DFT results

1. NbP2 in P6/mmm: r2SCAN average DOS within approximately ±0.2 eV of the Fermi level 0.643 states/eV per atom, Fermi-surface average of vF 6.811 10⁵ m/s, unscreened plasma energy averaged over polarisation directions 8.733 eV, intraband plasma energy for polarisation parallel to the basal plane 8.638 eV, unscreened plasma frequency along c 8.920 eV, orientationally averaged ρλ figure of merit 5.909 10⁻¹⁶ Ω m²
2. ScKO2 in R-3m: PET-OMAD-S (machine-learned potential) elastic stiffness coefficient c44 45.57 GPa, VRH Poisson's ratio 0.241, polycrystalline longitudinal sound velocity 7.223 km s⁻¹, S-wave velocity of the polycrystalline material 4.222 km s⁻¹, Debye characteristic temperature from elastic data 586.4 K
3. ScGaN2 in R-3m: PBEsol (remark: without LO-TO splitting) highest Γ-point phonon frequency 638 cm^-1
4. PtYSb in F-43m: PBEsol VRH Poisson's ratio 0.293, polycrystalline longitudinal sound velocity 4.327 km s⁻¹, S-wave velocity of the polycrystalline material 2.342 km s⁻¹, Debye characteristic temperature from elastic data 272.9 K; vs experimental value: longitudinal speed of sound = 4.409 km/s (polycrystal, 92.4% dense, ultrasonic pulse echo), transverse speed of sound = 2.512 km/s (polycrystal, 92.4% dense, ultrasonic pulse echo), Debye temperature = 283 K (polycrystal, 92.4% dense, from elastic constants, from ultrasonic pulse-echo speeds of sound)
5. In2AlN2P in I-4m2: SevenNet-0 (machine-learned potential) (remark: doubtful: it relaxed to a cell whose proportions differ from the given one's by over 8%) lowest zone-centre optic mode frequency (negative when imaginary) 58.03 cm^-1
6. AlB2-type MgB2 in P6/mmm: PET-OMAD-S (machine-learned potential) atomic volume 9.5 Å^3/atom; vs experimental value: volume = 9.68 Å³/atom (diffraction)
7. 2H-AlN, under 2 GPa: GW (G0W0@PBE) theoretical lowest direct bandgap 5.893 eV; vs experimental value: AlN (P63mc) at ambient pressure: band gap = 6.02 eV
8. face-centered tetragonal In, (001) plane strained biaxially by +1.5%: AM05 ab-plane ρ × λ 6.910 10⁻¹⁶ Ω m², out-of-plane (c-axis) ρλ product 7.456 10⁻¹⁶ Ω m², total energy per atom referenced to zero strain 1.512 meV atom⁻¹, mean in-plane normal stress in the tension-positive convention 0.317 GPa